Formula; Space group; System; Functional; Remark; Result; measured
PdNiGe2; Pmn21; -; PET-OMat-S (machine-learned potential); -; lowest optical phonon frequency at Γ (imaginary shown as negative) 83.01 1/cm; -
NbW; Cmmm; -; AM05+SOC; -; "N(EF) 0.588 states/eV per atom; Fermi velocity averaged over the Fermi surface 7.758 10⁵ m/s"; -
ordered Sn0.1Ge0.7Si0.2; R3m; +1.5% biaxial strain in the (0001) plane; GFN1-xTB (tight binding); -; cell volume per atom 25.0 Å3/atom; -
InCl3; -; two-dimensional (2D) nanosheet; GGA-PBEsol; -; "avg. NN distance rNN 2.526 Å; z_max − z_min of the atomic positions 2.897 Å; lattice parameter a 6.421 Å; In-site bond length averaged over the 6 nearest neighbours 2.526 Å"; -
Fe2CoPt3Ni2; Pmm2; +2.25% shear strain between [001] and [010]; MACE-MPA-0 (machine-learned potential); -; "E_strain 2.520 meV per atom; shear stress τ 2.713 GPa"; -
GaAlO3; Pmn21; -1% biaxial strain in the (001) plane; GGA-PBE; -; cell volume per atom 13.6 Å3/atom; -
SrIn2S4; Cccm; +3% shear strain between [010] and [100]; PW91; -; conduction-band effective mass 0.28 mₑ; -
NbMo3; Cmmm; -; WC; without LO-TO splitting; highest phonon wavenumber at q = 0 (without LO–TO splitting) 263 1/cm; -
MoVS3Se; P3m1; -; vdW-DF2; doubtful: it includes the strain energy of another functional's geometry; formation energy per atom -0.82 eV/atom; -
Y4InN5; R-3m; -; MACE-MPA-0 (machine-learned potential); -; "Voigt–Reuss–Hill shear modulus 98.33 GPa; Hill-averaged Young's modulus 243.4 GPa; C11 299.4 GPa; C12 88.12 GPa; C13 78.26 GPa; C33 305.1 GPa"; -
modified-fluorite RuO2; -; -; GGA-PBEsol; -; cell volume per atom 9.3 Å3/atom; RuO2 (P42/mnm): volume = 10.45 Å³/atom (diffraction)
PBr3; P63; -1% biaxial strain in the (0001) plane; rev-vdW-DF2; -; "E_strain 0.475 meV per atom; mean in-plane normal stress in the tension-positive convention -0.144 GPa"; -